First-principles data

Q: What does HSEsol give for a 2D form of titanium(III) fluoride (both in-plane lattice constants changed by +2%) (remark: doubtful: this k-mesh is coarse for a metal)?
A: The EA is 4.1 eV.

Task: estimate the PBE result for tetragonal Ag2Sc [I4/mmm] (ε_[110] = +1%, uniaxial).
Answer: lowest zone-center optical phonon frequency (negative if imaginary) 113.7 cm⁻¹

Task: estimate the PBEsol result for tetragonal NbTa2K3O9 [P4/mmm] ([100], [001] shear strain component = +2.25%).
Answer: electron band mass 0.40 mₑ

Q: What does PBE+D3(BJ) give for monoclinic PtTaTe4 [P2/m]?
A: The V/N is 26 Å³/atom.

Q: What does r2SCAN give for Pt2Pd3Ge2Si3 [P3m1]?
A: The V/N is 17 Å³/atom.

Q: What does PET-OMat-S (machine-learned potential) give for hexagonal AuLa3 [P6_3/mmc]?
A: The enthalpy of formation is -0.3 eV per atom.

Task: estimate the PBE+D3(BJ) result for trigonal Mg3SSeTe [P3m1].
Answer: electron band mass 0.22 mₑ

Task: estimate the PBE result for tetragonal Tl2PBr [P4/mmm].
Answer: mean density of states in a window of roughly ±0.2 eV centred on EF 0.408 states/eV per atom and mean Fermi speed 6.534 10⁵ m/s

Q: What does LDA give for IrCo3 [Pm-3m]?
A: The mean density of states in a window of roughly ±0.2 eV centred on EF is 1.506 states/eV per atom, the mean Fermi speed is 3.203 10⁵ m/s, the spin polarization near the Fermi level is 8.17 % and the maximum local spin moment is 0.779 μB.

In the lab, Na3As (P63/mmc) shows a volume of 25.17 Å³/atom (diffraction).
Q: What does optB88-vdW give for cubic sodium arsenide [Fm-3m]?
A: The V/N is 23 Å³/atom.

Task: estimate the GLLB-SC result for senarmontite (antimony(III) oxide).
Answer: harmonic mean of the directional hole effective masses 1.734 mₑ

Task: estimate the MACE-MPA-0 (machine-learned potential) result for hexagonal ordered Sc0.5Al0.5Hf2N [P-6m2].
Answer: enthalpy of formation -1.0 eV per atom

Q: What does PBE give for rhombohedral YSc6N7 [R-3m]?
A: The V/N is 12 Å³/atom.

Q: What does PBE+D3(BJ) give for trigonal ordered In0.5Al0.5P0.5Sb0.5 [P3m1]?
A: The enthalpy of formation is -0.2 eV per atom.

Task: estimate the PBEsol result for WSe3 [P-1].
Answer: enthalpy of formation -0.1 eV per atom

Task: estimate the LDA result for VNb3S4Se4 [P-3m1].
Answer: mean density of states in a window of roughly ±0.4 eV centred on EF 0.560 states/eV per atom, spin polarization near the Fermi level 0.41 % and maximum local spin moment 0.293 μB

Task: estimate the r2SCAN result for orthorhombic Ni3CoGe2Si2 [Pmm2] (-3.6% strain along the [010] axis, no transverse cell relaxation).
Answer: mean density of states in a window of roughly ±0.4 eV centred on EF 0.335 states/eV per atom, elastic strain energy 10.46 meV per atom and stress along the uniaxial loading direction (positive for tension) -7.724 GPa

Experiment gives unstrained BaTiO3 (P4mm) an electronic permittivity of 5.76 (square of refractive index). Experiment gives unstrained BaTiO3 (orthorhombic, Amm2) a refractive index of 2.395 (at 589 nm, least principal value).
Task: estimate the PBEsol result for orthorhombic BTO (-2.4% equibiaxial strain in (001), other strain components zero).
Answer: lowest zone-center optical phonon frequency (negative if imaginary) 180.7 cm⁻¹, direction-averaged optical dielectric constant 6.249 and long-wavelength index of refraction (isotropic average) 2.500

Task: estimate the LDA result for a 2D form of CdSeMoO6 (both in-plane lattice constants changed by +1.5%).
Answer: EA 5.5 eV

Task: estimate the LDA result for TiSnSe4 [P2/m].
Answer: DOS(EF) 0.293 states/eV per atom

Task: estimate the PBE result for hexagonal CuNaAs [P6_3/mmc].
Answer: enthalpy of formation -0.2 eV per atom

Q: What does PBE give for monoclinic Os2P2NCl [Pc]?
A: The enthalpy of formation is 0.1 eV per atom.

Experiment gives NiSi (Pnma) a highest zone-centre phonon of 398 cm⁻¹ (film, Raman scattering at room temperature).
Q: What does LDA give for orthorhombic nickel monosilicide [Pmmn] (remark: without LO-TO splitting)?
A: The highest optical phonon frequency at Γ is 432 cm⁻¹.

Q: What does PBEsol give for tetragonal In2AgLiSe4 [I-4] (remark: doubtful)?
A: The direction-averaged optical dielectric constant is 7.795.

Task: estimate the LDA result for SiO2 [P6222] (+2% biaxial strain in the (11-20) plane) (remark: doubtful).
Answer: harmonic mean of the directional hole effective masses 2.470 mₑ

In experiments on Ga2O3 (α, corundum, R-3c) at ambient pressure, the band gap is 5.1 eV.
Task: estimate the HSE06@PBE result for α-gallium(III) oxide (under 3 GPa).
Answer: calculated band gap Eg 4.2 eV

In the lab, unstrained In2O3 (R-3c) shows a volume of 12.61 Å³/atom (diffraction).
Q: What does SevenNet-0 (machine-learned potential) give for corundum-type In2O3 [R-3c] (+0.5% biaxial strain in the (10-10) plane)?
A: The V/N is 13 Å³/atom.

Q: What does PBE+D3(BJ) give for W3MoS8 [Imm2] (-0.8% biaxial strain in the (010) plane) (remark: doubtful)?
A: The electron band mass is 0.51 mₑ.

Q: What does r2SCAN give for tetragonal VPbO3 (AFM, alternating (001) planes)?
A: The magnetic moment per atom is 0.0 μB per atom.

In the lab, unstrained Se (P3121) shows a density of 4.82 g/cm³ (298 K). In the lab, unstrained Se (trigonal chain structure, P3121) shows a = 4.368, c = 4.958 Å (x-ray diffraction).
Task: estimate the PBE+D3(BJ) result for Se [P3121] (-1% biaxial strain in the (0001) plane).
Answer: cell parameter a 4.019 Å, unit cell dimension c 5.165 Å, crystallographic density Dx 5.446 g/cm3, mean distance to the closest neighbouring atom 2.450 Å, shortest Se–neighbor distance in the first coordination shell 2.450 Å and maximum distance from Se to its first-shell neighbors 2.450 Å

Task: estimate the rev-vdW-DF2 result for rhombohedral ordered Ge0.2Si0.8C [R3m].
Answer: cell parameter a 2.942 Å, unit cell dimension c 47.14 Å, crystallographic density Dx 3.454 g/cm3, mean distance to the closest neighbouring atom 1.785 Å, shortest Si–neighbor distance in the first coordination shell 1.817 Å and maximum distance from Si to its first-shell neighbors 2.397 Å

Task: estimate the PBE result for In6P4SbAs [Cm] (remark: doubtful: the gap is so narrow that the bands may be inverted).
Answer: harmonic mean of the directional hole effective masses 0.060 mₑ